DFT results

According to PBE, orthorhombic NiGe in Pnma has a volume of 13.8 Å³/atom. In experiments on NiGe (Pnma), the volume is 13.40 Å³/atom (diffraction).

At the PBE level, the (112̄0) surface plane of GaAlPSb in R3m (4.1 Å thick film) shows an ionization potential of 5.34 eV.

At the PBEsol level, the (112̄0) surface plane of magnesium zinc telluride (MgZn₄Te₅) in R3m (8.7 Å thick film) shows an ionization potential of 5.32 eV.

According to PBE, Ni₂GeSi in P2₁/m has an electronic DOS in a window of about ±0.2 eV centered on the Fermi energy of 0.270 states/eV per atom.

According to PBE0@PBE, the (112̄0) surface plane of CuPt-type InAlP₂ (8.0 Å thick film) has a computed energy band gap of 2.76 eV. When Al0.5In0.5P (alloy, F-43m) is measured, the smallest direct gap is 2.69 eV (film, 5 K).

At the PBEsol level, the (101̄1) surface plane of IrCo₆ intermetallic in R3̄ (8.3 Å thick film) shows a computed energy band gap of 0.00 eV.

At the MACE-MPA-0 (machine-learned potential) level, Al substituting for Ni in Co2NiSi6 in P-3m1 (1 in 4) shows a ΔE_sub of 3.00 eV.

At the PBE level, Sb substituting for Ti (site 3 of 3) in HfTi3O8 in Cm (16.7% Sb) shows a computed maximum bandgap in the neighbourhood of the Fermi energy of 2.699 eV and a computed HOMO-LUMO energy gap ΔE_HL of 0.000 eV.

According to PBE, a free-standing 2D crystal of tantalum sulfide (TaS₂) in R3̄m (3 monolayers) has a work function Φ of 5.17 eV. In the lab, TaS2 (P63/mmc) shows a work function of 5.6 eV.

According to r2SCAN, scandium platinum silicide (Sc₂Pt₃Si₂) in Pbam has a unit-cell edge length a of 6.378 Å, a unit-cell parameter b of 8.687 Å, a unit-cell edge length c of 4.050 Å, a ρ of 10.82 g cm⁻³, an average distance from each atom to its closest neighbor of 2.528 Å and a shortest interatomic contact of 2.401 Å. As measured, it has a = 6.349, b = 8.68, c = 4.032 Å (298 K, diffraction, on the paper's own axes).

At the PBE level, Ni_Cu in IrCuAl₄ intermetallic in I422 (1 of 4 replaced) shows an electronic DOS in a window of about ±0.4 eV centered on the Fermi energy of 0.422 states/eV per atom.

According to r2SCAN, the (001) surface of FeSb2 in Pnnm (4.7 Å film) (remark: doubtful) has a work function Φ of 4.46 eV.

At the PBE level, a neutral P vacancy in B6P in R-3m (28-atom cell) shows a net magnetic moment of the simulation cell (spin only) of 0.996 μB and a maximum site-projected spin moment of 0.291 μB.

According to PBEsol, CoRhAgCu in P1 has a ρ of 10.48 g cm⁻³, an average distance from each atom to its closest neighbor of 2.514 Å, a unit-cell edge length a of 4.503 Å, a unit-cell parameter b of 5.269 Å, a unit-cell edge length c of 5.384 Å and an average distance between Co and its 12 nearest neighbours of 2.643 Å.

At the r²SCAN+rVV10 level, a sheet of NbWSe4 in C2/m (1 layer) shows an electronic DOS in a window of about ±0.2 eV centered on the Fermi energy of 0.526 states/eV per atom.

According to PBEsol, the (100) surface plane of KAg₂SbTe₄ in I4̄2m (7.3 Å thick film) has an ionization potential of 4.18 eV.